Calculated properties

[hybrid DFT (HSE06)] Bi3SbSe3Te3, isolated sheet (remark: doubtful): conduction band minimum below the vacuum level = 4.59 eV
[LDA (VWN)] HfSn, (11-20) film, about 8 Å thick: DOS near EF (about ±0.2 eV) = 0.519 states/eV per atom
[DFT (r2SCAN)] PtTe in R-3m, sheet, 3 layers: vacuum work function = 4.70 eV
[DFT-PBE] ordered Ga0.5Al0.5Sb in Cm, No. 8: average volume per atom = 30.0 A^3/atom
[DFT-PBE] lithium hydride (LiH) in Fm-3m, No. 225, (110) facet, 14.2 Å thick layer: ionization potential = 4.38 eV
[DFT (r2SCAN)] aluminum chloride (AlCl3), Cd-for-Al substitution (CdAl) in a sheet, 1 in every 8 substituted (remark: doubtful: it includes the strain energy of another functional's geometry): energy of substitution = 4.20 eV
[PBEsol+D3] SrCa2F6 in I4/mmm, In substituting for Ca, 25% In (remark: doubtful): total spin magnetic moment of the cell = 0.371 μ_B, maximum site-projected spin moment = 0.127 μ_B
[DFT-PBEsol] Co2AlFe in P4/mmm: net magnetic moment μ = 1.22 μB/atom; vs experiment: Co2AlFe (L2_1 Heusler, partly disordered, Fm-3m): saturation moment per atom 1.323 μB (SQUID magnetometry)
[DFT (r2SCAN)] NaCl-type CaSe: bulk modulus K = 52 GPa; vs experiment: bulk modulus 51 GPa (equation of state)
[DFT-PBE] molybdenum cobalt boride (MoCo2B4) in Immm, No. 71, (100) facet, 7.6 Å thick layer: average nearest-neighbour interatomic distance = 1.919 Å, slab thickness between the outermost nuclei = 6.085 Å, minimum nearest-neighbour distance = 1.716 Å
[PW91] Hg-Sn compound Hg3Sn in C2/m, No. 12: DOS near EF (about ±0.4 eV) = 0.400 states/eV per atom
[DFT-PBEsol] Hf2ZrCN2 in P-3m1, neutral Zr vacancy, 24-atom cell: DOS near EF (about ±0.4 eV) = 0.179 states/eV per atom
[DFT-PBE] BaNa9 in P-6m2: lattice parameter a = 3.877 Å, cell length c = 30.74 Å, ρ = 1.429 g/cc, average nearest-neighbour interatomic distance = 3.746 Å, minimum nearest-neighbour distance = 3.711 Å
[PBE+D3(BJ)] VSnS4 in P2/m, sheet, 2 layers: vacuum work function = 5.97 eV
[DFT-PBEsol] titanium niobium aluminum carbide (TiNbAlC) in P-3m1, No. 164, (10-10) facet, 10.6 Å thick layer: average nearest-neighbour interatomic distance = 2.269 Å, slab thickness between the outermost nuclei = 9.345 Å, minimum nearest-neighbour distance = 2.026 Å
[DFT-PBEsol] rocksalt LaSb, (001) facet, 19.4 Å thick layer: DOS near EF (about ±0.2 eV) = 0.122 states/eV per atom
[DFT (r2SCAN)] ordered In0.375Ga0.25Al0.375N in P3m1, No. 156, neutral N vacancy (VN) (site 6 of 8), 48-atom supercell: average outward displacement of the defect's nearest neighbors = -0.059 Å, maximum host-atom displacement = 0.293 Å
[DFT (r2SCAN)] yttrium scandium indium nitride (YScIn2N4) in R-3m, No. 166, Hf-for-Sc substitution (HfSc), 1 in every 4 substituted (remark: doubtful): energy of substitution = 1.32 eV
[DFT-PBE] beta-cristobalite SiO2 in I-42d, No. 122, neutral Cu interstitial (Cu_i), (001)-oriented, in-plane biaxial strain of +1%, supercell size 24 atoms: total spin magnetic moment of the cell = 0.964 μ_B, maximum site-projected spin moment = 0.237 μ_B
[DFT (r2SCAN)] AgInS2 in Pna21, (010) surface, 12.3 Å film: surface formation energy = 0.42 J/m2
[MEAM (force field)] hexagonal close-packed Ti, (0001) facet, 7.0 Å thick layer: surface formation energy = 2.14 J/m2; vs experiment: Ti (P63/mmc): mean surface energy 1.7 J/m²
[DFT-PBEsol] B1 PbSe, Au-for-Pb substitution (AuPb), 1 in every 16 substituted (remark: doubtful: it includes the strain energy of another functional's geometry): energy of substitution = 2.41 eV
[revPBE] Rh-Co compound RhCo3 in P-6m2, No. 187: average volume per atom = 12.2 A^3/atom
[DFT (LDA)] sudburyite (PdSb), (10-10) facet, 10.6 Å thick layer: average nearest-neighbour interatomic distance = 2.665 Å, slab thickness between the outermost nuclei = 8.997 Å, minimum nearest-neighbour distance = 2.649 Å
[DFT-PBE] zincblende ZnSe in F-43m, No. 216, (110) facet, 12.0 Å thick layer: conduction band minimum below the vacuum level = 4.05 eV; vs experiment: electron affinity 4.12 eV ((110) face, photoemission ionisation energy minus band gap)
[DFT-PBEsol] Pb2CuTeO6 in I4/m, N substituting for O (1-fold site), 1 in 30 (remark: doubtful: the moment doesn't fit the electron count, so bands are partly filled on this k-mesh): total spin magnetic moment of the cell = 4.629 μ_B, maximum site-projected spin moment = 0.536 μ_B
[PBE+D3] In3P2As in P3m1, No. 156, (11-20) facet, 6.3 Å thick layer (remark: doubtful: it includes the strain energy of another functional's geometry): surface formation energy = 0.73 J/m2
[MACE-MPA-0 (machine-learned potential)] NbPS in Immm, No. 71, (001) facet, 12.0 Å thick layer: surface formation energy = 1.54 J/m2
[SevenNet-l3i5 (machine-learned potential)] sodium aluminum telluride (NaAlTe2) in Amm2, No. 38, As-for-Te substitution (AsTe) (4-fold site), 1 in every 18 substituted (remark: doubtful: it includes the strain energy of another functional's geometry): energy of substitution = 0.16 eV
[GFN1-xTB (tight binding)] NbWS2Se2 in P3m1, No. 156: DOS near EF (about ±0.4 eV) = 0.525 states/eV per atom
[DFT-PBEsol] Mn-Fe-Ni compound Mn2FeNi in P4/mmm, No. 123, (110) facet, 8.0 Å thick layer (remark: doubtful): DOS near EF (about ±0.2 eV) = 0.960 states/eV per atom, spin polarization P close to the Fermi level = 16.06 %, maximum site-projected spin moment = 3.406 μ_B
[Stillinger-Weber (force field)] Cd6S4TeSe in C222, No. 21: G_VRH = 34.33 GPa, isotropic Young's modulus in the Voigt–Reuss–Hill (VRH) scheme = 85.58 GPa, highest Γ-point phonon frequency of the simulation cell = 373.5 cm^-1, Cd3S2Se–Cd3S2Te mixing energy (I-4m2 endmembers as reference) = 3.789 meV per atom, Poisson's ratio (Voigt–Reuss–Hill average) = 0.246, polycrystalline longitudinal sound velocity = 4.417 km s⁻¹